Calculated properties

PBE run on mercury telluride, slab cut parallel to the (110) plane, around 7 angstroms thick, outermost tellurium swapped out for selenium finished: mean distance to the closest neighbouring atom = 2.727 angstrom, vertical height h between the lowest and highest atoms = 4.614 angstrom, nearest-neighbor distance between a substituted site and the rest of the film = 2.686 angstrom
r²SCAN run on HfWN2 (No. 187), (11-20) surface plane, 5.8 Å thick finished: work function Φ = 4.21 eV
PBE run on In2AlN3, slab cut parallel to the (100) plane, film thickness ~10 Å, plane indexed on the ordered lattice, Ga replacing the outermost In atoms finished: mean distance to the closest neighbouring atom = 1.947 angstrom, vertical height h between the lowest and highest atoms = 7.926 angstrom, nearest-neighbor distance between a substituted site and the rest of the film = 1.871 angstrom
revPBE run on NbS2, neutral Nb vacancy in a sheet, 36-atom cell finished: work function Φ = 5.89 eV
PBE+D2 run on rhombohedral molybdenum disulphide finished: hole eff. mass (directional harmonic avg.) = 0.679 m0 [expt.: MoS2 (2H, P63/mmc): hole mass 0.8 m_e (in the basal plane, 20 K, ARPES)]
r²SCAN run on CdCu3O4 (P3m1), neutral Cu vacancy (site 3 of 3), 32-atom cell finished: density of states N(E) averaged over approximately EF ± 0.4 eV = 0.536 states/eV per atom, spin polarisation near the Fermi level = -68.92 %, net spin magnetic moment per cell = 12.64 μ_B, maximum spin magnetic moment on a single atom = 0.713 μ_B
PBEsol run on trigonal selenium (No. 154), substitutional P impurity (PSe), +1.6% (0001) epitaxial strain, dopant fraction 1/27 finished: unit cell dimension a = 4.123 angstrom, c-axis length = 5.022 angstrom, average bond length at the dopant site (2 nearest neighbors) = 2.361 angstrom, relative change in volume per atom = -0.964 %
PBE run on YScInN3 (No. 156) finished: formation energy = -1.05 eV atom⁻¹
PBEsol run on TiNbO4 (Cmmm), (010) surface, 10.2 Å film (remark: doubtful: it includes the strain energy of another functional's geometry) finished: surface energy per unit area = 0.60 J/m^2
PBEsol run on ScInAl2N4 (No. 156), (11-20) surface plane, 8.3 Å thick finished: valence band maximum below the vacuum level = 4.82 eV
MACE-MPA-0 (machine-learned potential) run on InGa3As3Sb (Cm), (010) surface, 4.2 Å film finished: surface energy per unit area = 0.40 J/m^2
r²SCAN run on TiW3 (No. 12), (100) surface plane, 4.5 Å thick finished: computed energy gap = 0.00 eV
PBEsol run on PtPdSi2 (No. 11) finished: formation energy = -0.70 eV atom⁻¹
HSEsol run on zirconium germanate (No. 119), (100) surface plane, 5.8 Å thick finished: valence band maximum below the vacuum level = 7.61 eV
MACE-MPA-0 (machine-learned potential) run on BaRuNiAs2 (No. 119), neutral Ba-site vacancy (VBa), pure-element reservoirs, 25-atom supercell finished: defect formation enthalpy ΔHf = 2.43 eV
PBE run on NiCu5 (No. 12) (remark: doubtful: it includes the strain energy of another functional's geometry) finished: formation energy = 0.03 eV atom⁻¹
PET-OMAD-S (machine-learned potential) run on Si3Ge2Sn (No. 156) finished: mean atomic volume = 23.1 Å³/atom
WC run on Ga3AsN2 (Cmc21), (110) surface, 10.3 Å film finished: valence band maximum below the vacuum level = 5.42 eV
PET-OMat-S (machine-learned potential) run on titanium aluminide (No. 129) finished: formation energy = -0.19 eV atom⁻¹ [expt.: TiAl (P4/mmm): formation enthalpy -75 kJ/mol]
SevenNet-0+D3(BJ) (machine-learned potential) run on PbSiAs2 (No. 160), two-dimensional (2D) nanosheet, 1 layer thick finished: cleavage energy Ecl = 0.36 J/m^2
PBE+D3(BJ) run on SnSiC2 (No. 156) finished: computed widest band gap in the vicinity of the Fermi level = 1.019 eV, computed highest occupied to lowest unoccupied eigenvalue gap = 1.019 eV
rSCAN run on silver chloride (No. 166), Ag-site Cd (CdAg), biaxial ε∥ = +2.4% on (111), 12.5% Cd finished: computed widest band gap in the vicinity of the Fermi level = 0.870 eV, computed highest occupied to lowest unoccupied eigenvalue gap = 0.000 eV [expt.: undoped AgCl (Fm-3m): band gap 3.2 eV (298 K)]
PET-OMat-S (machine-learned potential) run on In2SbAs (No. 115) finished: mean atomic volume = 33.0 Å³/atom
PBEsol run on InAlO3 (R3m), (11-20) surface, 9.7 Å film finished: mean distance to the closest neighbouring atom = 1.897 angstrom, slab thickness between the outermost nuclei = 8.595 angstrom, closest atom–atom distance = 1.725 angstrom
PET-MAD-S 1.6 (machine-learned potential) run on cubic strontium fluoride (No. 225) finished: mean atomic volume = 16.2 Å³/atom [expt.: volume 15.54 Å³/atom (diffraction)]
PBE+D3(BJ) run on W3MoS2Se6 (No. 156), neutral antisite S on the Se sublattice (SSe) (site 3 of 6), supercell of 36 atoms finished: average displacement of first-nearest-neighbor atoms away from the defect site = -0.033 angstrom, maximum atomic displacement in the host lattice = 0.034 angstrom
SCAN run on WGeSi, slab cut parallel to the (110) plane, thickness ≈ 9 Å finished: density of states N(E) averaged over approximately EF ± 0.2 eV = 0.560 states/eV per atom
HSE06@PBE run on zinc-blende beryllium selenide (No. 216) finished: computed widest band gap in the vicinity of the Fermi level = 3.441 eV, computed highest occupied to lowest unoccupied eigenvalue gap = 3.441 eV [expt.: band gap 4.2 eV]
LAK run on CuAu-ordered GaAlN2 (No. 115), neutral antisite Ga on the Al sublattice (GaAl), pure-element reservoirs, 32-atom supercell (remark: doubtful: it includes the strain energy of another functional's geometry) finished: defect formation enthalpy ΔHf = 1.88 eV
PET-OMAD-S+D3(BJ) (machine-learned potential) run on In5GaSe6 (No. 8), two-dimensional (2D) nanosheet, 1 layer thick finished: formation energy = -0.33 eV atom⁻¹
HSEsol run on tungsten ditelluride, two-dimensional (2D) nanosheet finished: valence band maximum below the vacuum level = 5.11 eV
HSE06@PBE run on MgHgSe2 (R3m), (11-20) surface, 6.4 Å film finished: E_vac − E_CBM = 3.95 eV